compound	symmetry	theory	remark	result	observed
monoclinic Al4GaInN3P3	Cm	GGA-PBEsol	-	GH 58.25 GPa; aggregate Young's modulus Y (VRH) 150.0 GPa; highest Gamma-point phonon wavenumber of the calculated cell 693.0 cm⁻¹; energy relative to the composition-weighted average of Ga2Al4N3P3 and In2Al4N3P3 in their Cm forms -2.198 meV per atom; isotropic Poisson ratio (VRH) 0.288; Vickers hardness HV from an empirical formula 8.796 GPa	-
triclinic MoTa4Ti	P-1	GGA-PBEsol	-	density of states within about 0.4 eV of the Fermi energy 1.257 states/eV per atom	-
orthorhombic AlPt2Ta	Pmm2	r2SCAN-L	-	mean atomic volume 16 Å3/atom	-
monoclinic copper metaborate	C2/c	PET-OMat-S (machine-learned potential)	not the ground state	mean atomic volume 8 Å3/atom	CuB2O4 (I-42d): volume 8.90 Å³/atom (diffraction)
α-diplatinum silicide	-	rev-vdW-DF2	-	mean atomic volume 16 Å3/atom	volume 15.49 Å³/atom (diffraction)
hexagonal AsGeNa	P6_3mc	PET-OMAD-S (machine-learned potential)	-	formation energy per atom -0.3 eV per atom	-
orthorhombic CSiW2	Imm2	GGA-PBEsol	-	mean atomic volume 13 Å3/atom	-
orthorhombic HgPd2Zr	Fmmm	LDA (VWN)	-	density of states within about 0.4 eV of the Fermi energy 0.746 states/eV per atom	-